At the RPBE level, SrCaAl4Si4 in P2/m (-3% biaxial strain in the (001) plane) shows an atomic volume of 21.4 Å^3/atom. According to DFT-PBEsol, ZrMoN2 in P-6m2 (+0.5% biaxial strain in the (0001) plane) has an atomic volume of 10.8 Å^3/atom. At the DFT-PBEsol level, NiFe in R-3m shows an atomic volume of 10.9 Å^3/atom. Measurements on NiFe (P4/mmm) find a volume of 11.49 Å³/atom (diffraction). At the SevenNet-0 (machine-learned potential) level, Ag3GaO3 in R32 shows an atomic volume of 15.3 Å^3/atom. At the PET-OMat-S (machine-learned potential) level, Pd3Cd3Sb2 in Pm shows an atomic volume of 20.4 Å^3/atom. At the SevenNet-0 (machine-learned potential) level, AlScO3 in Pnma shows an atomic volume of 10.8 Å^3/atom. In the lab, it shows a volume of 9.30 Å³/atom (283 K, diffraction). At the DFT-PBEsol level, magnesium sulfide (MgS) in P63mc (started as P63mc) shows an atomic volume of 22.6 Å^3/atom. Experimentally, MgS (Fm-3m) has a volume of 17.61 Å³/atom (diffraction). According to PET-MAD-S 1.6 (machine-learned potential), C3Si in R3m has an atomic volume of 8.0 Å^3/atom. According to DFT-PBEsol, NaCl-type tin antimonide (+2% biaxial strain in the (001) plane) has an atomic volume of 29.0 Å^3/atom. Experimentally, unstrained SnSb (Fm-3m) has a volume of 28.79 Å³/atom (diffraction). At the rev-vdW-DF2 level, Zn2AgAl in F-43m shows an atomic volume of 16.3 Å^3/atom. At the MACE-MPA-0 (machine-learned potential) level, SnGeS2 in Cm (+1.5% biaxial strain in the (001) plane) shows an atomic volume of 23.5 Å^3/atom. According to DFT-PBE, NaCr2Pd3 in Imma has an atomic volume of 18.2 Å^3/atom. According to CHGNet 0.3.0+D3(BJ) (machine-learned potential), wurtzite CdS in P63mc has an atomic volume of 25.3 Å^3/atom. Experiment gives it a volume of 25.12 Å³/atom (diffraction). According to PET-OMat-S (machine-learned potential), bcc Sn in Im-3m has an atomic volume of 27.7 Å^3/atom. Experimentally, Sn (I41/amd) has a volume of 27.06 Å³/atom (298 K, diffraction). At the MACE-MPA-0+D3(BJ) (machine-learned potential) level, CdHgTe2 in P3m1 (at 2 GPa) shows an atomic volume of 33.6 Å^3/atom. At the DFT (LDA) level, InAl2As3 in P3m1 (+2.4% uniaxial strain along [0001]) shows an atomic volume of 24.2 Å^3/atom. According to SevenNet-l3i5 (machine-learned potential), LaMnZn2 in P4/mmm (-1.5% biaxial strain in the (001) plane) has an atomic volume of 18.9 Å^3/atom. At the DFT (r2SCAN) level, Ti6GaBSb in P-6 shows an atomic volume of 16.0 Å^3/atom. According to DFT-PBEsol, CoNiSi4 in P4/mmm (+3% biaxial strain in the (001) plane) has an atomic volume of 13.0 Å^3/atom. At the DFT-PBE level, niobium arsenide (NbAs) in I41md (+3% uniaxial strain along [100]) shows an atomic volume of 17.8 Å^3/atom. In the lab, unstrained NbAs (I41md) shows a volume of 17.39 Å³/atom (diffraction). At the PBE+U level, Tl2Cr2As2O7 in P1 shows an atomic volume of 20.5 Å^3/atom. At the DFT-PBE level, TaNbMn2Ru4 in R-3m (-3% biaxial strain in the (0001) plane) shows an atomic volume of 14.3 Å^3/atom. At the DFT-PBE level, VTaO4 in P21 shows an atomic volume of 10.5 Å^3/atom. According to DFT-PBE, W2Ni3B5 in Imm2 has an atomic volume of 9.8 Å^3/atom. According to PBE+D3(BJ), TaSnS2Se2 in P3m1 has an atomic volume of 21.9 Å^3/atom. At the DFT (r2SCAN) level, Ta2Nb2V3N7 in C2/m shows an atomic volume of 10.0 Å^3/atom. At the PBEsol+U level, HfTiSi2O8 in Immm shows an atomic volume of 9.7 Å^3/atom. At the DFT-PBEsol level, Mg6N2PSb in P4/mmm shows an atomic volume of 15.3 Å^3/atom. At the PET-OMat-S (machine-learned potential) level, Si3CSn2 in P3m1 (+4.5% biaxial strain in the (0001) plane) shows an atomic volume of 22.8 Å^3/atom. According to DFT-PBE, Pb2ZrHfO6 in Pmm2 has an atomic volume of 14.8 Å^3/atom. At the MEAM (force field) level, Fe4CoNi3 in P4mm (+2.4% biaxial strain in the (100) plane) shows an atomic volume of 11.8 Å^3/atom. At the PBE+U level, MnGaAlO4 in Imma shows an atomic volume of 10.7 Å^3/atom.